Simulation summary

PBEsol+DMFT predicts that Sc2TiNbGe2 [P-4m2, No. 115] has a calculated band gap of 0.00 eV.
r²SCAN gives ordered MgS0.6Te0.4 [I-4m2, No. 119] a volume of 26.6 Å³/atom.
MACE-MPA-0 (machine-learned potential) predicts that tetragonal PTO (remark: doubtful: it relaxed to a cell whose proportions differ from the given one's by over 8%) has a volume of 14.4 Å³/atom. Experimentally, it has a volume of 12.68 Å³/atom (298 K, diffraction).
GGA-PBEsol gives Ti4NiCu [P4/mmm] (remark: without LO-TO splitting) a top optical phonon of 317 cm-1.
r2SCAN+D4 gives orthorhombic MgSiN2 [Pna21] (+2.25% biaxial strain in the (100) plane) an energy relative to the unstrained cell of 12.13 meV/atom and a mean in-plane stress, positive in tension of 8.050 GPa.
SevenNet-l3i5 (machine-learned potential) gives K3TeO3F3 [R3, No. 146] (remark: without LO-TO splitting) a top optical phonon of 742 cm-1.
GGA-PBEsol gives CdHg3TeSe3 [Cm, No. 8] a shear modulus (Hill average) of 14.28 GPa, a Young's modulus (Hill average) of 39.02 GPa, a highest zone-centre vibration of the computed cell of 180.6 cm⁻¹, an energy of mixing from CdHg3Se4 and CdHg3Te4 in the I-42m structure of 5.770 meV/atom, a Poisson's ratio (Hill average) of 0.366 and a longitudinal speed of sound in a polycrystal of 3.014 km/s.
HISS predicts that BeZnSnPbAs4 [I-4, No. 82] has a calculated smallest direct gap of 0.843 eV.